First-principles data

Rb$_{2}$NaSbO$_{4}$ (I$\bar{4}$), lattice fixed to that of K$_{2}$NaSbO$_{4}$; HSE06 (remark: doubtful: it relaxed to a cell whose proportions differ from the given one's by over 8%); calculated minimum vertical band gap 4.567 eV
Al4IrNiCo2 (Pmm2); r2SCAN (remark: doubtful); V/N 12.1 Å^3/atom
La$_{4}$SeS$_{3}$O$_{4}$ (Cm), under an applied pressure of 4 GPa; LAK (remark: doubtful); hole effective mass m$_{h}$* harmonically averaged over directions 0.896 m_e
ordered SrMg$_{0.25}$Zn$_{0.75}$ (I4/mmm); PET-OMAD-S (machine-learned potential); formation energy per atom -0.12 eV/atom
1T-PdSe$_{2}$ (P$\bar{3}$m1), -1% uniaxial strain parallel to [1$\bar{1}$00]; PET-OMat-S (machine-learned potential); total energy per atom referenced to zero strain 0.468 meV/atom; tension-positive uniaxial stress -0.791 GPa
C12H4I4O2S4 (P-1); vdW-DF2; V/N 18.4 Å^3/atom; vs experiment: volume = 17.76 Å³/atom (300 K, diffraction)
BaBiSbB$_{2}$O$_{7}$ (R3); TASK; calculated VBM–CBM gap 3.72 eV
Cd$_{2}$OSe (P4/nmm); HSEsol; calculated minimum vertical band gap 0.819 eV